DFT results

perovskite TiFeO₃ by PBEsol => density 5.135 g/cm³, mean distance to the nearest neighbour 1.968 Å, lattice constant a 5.199 Å, lattice constant b 7.406 Å, lattice constant c 5.096 Å, shortest distance from Fe to another atom 1.999 Å; vs measured: TiFeO3 (ilmenite, R-3): density 4.7 g/cm³ (from specific gravity)
normal spinel Mg₂SnO₄ (space group #227) by PBEsol => static dielectric constant 9.7; vs measured: Mg2SnO4 (alloy, Fd-3m): static permittivity 7.6 (microwave cavity)
trigonal Te, +2% biaxial strain in the (0001) plane by r2SCAN => hole mass (harmonic mean over directions) 0.254 m_e, energy relative to the unstrained cell 1.320 meV/atom, mean in-plane stress, positive in tension 0.277 GPa; vs measured: unstrained Te (P3121): hole mass 0.19 m_e
Sr₃CuFe₂O₆ (space group #123), +0.75% uniaxial strain along [100] by PBE => lattice constant c 10.61 Å, density 5.350 g/cm³, mean distance to the nearest neighbour 2.130 Å, shortest distance from Cu to its first shell of neighbours 1.966 Å, longest distance from Cu to its first shell of neighbours 1.987 Å, mean transverse strain -0.217 %
high tridymite (SiO₂), -1.6% biaxial strain in the (10-10) plane by GLLB-SC (remark: doubtful) => hole mass (harmonic mean over directions) 1.695 m_e
MnZnHf2O6 (space group R3), on the lattice of MnZnTi2O6 by PBE => net magnetic moment 0.50 μB/atom
WAl5 (space group P6322) by EAM (force field) => bulk modulus 74 GPa
Hf₂ZrBC₂ (space group #156) by PET-OMAD-S (machine-learned potential) => elastic constant C44 164.0 GPa
GeSiO₄ (space group #65), on the lattice of TiSiO4 by r2SCANh => calculated band gap 3.84 eV
Ba₃Ti₂PbO₉ (space group #38), at 8 GPa by PBE => lattice constant a 4.077 Å, lattice constant b 17.18 Å, lattice constant c 5.722 Å, density 7.118 g/cm³, mean distance to the nearest neighbour 2.135 Å, shortest distance from Pb to its first shell of neighbours 2.038 Å
GaAlNAs (space group #156), +1.5% shear strain between [0001] and [1-100] by LDA => density of states within about 0.2 eV of the Fermi level 0.137 states/eV per atom, energy relative to the unstrained cell 0.473 meV/atom, shear stress 0.618 GPa
GeSi₃ (space group #8), +2% uniaxial strain along [001], other dimensions held by PBE => mean distance to the nearest neighbour 2.390 Å, shortest distance from Ge to its first shell of neighbours 2.397 Å, longest distance from Ge to its first shell of neighbours 2.510 Å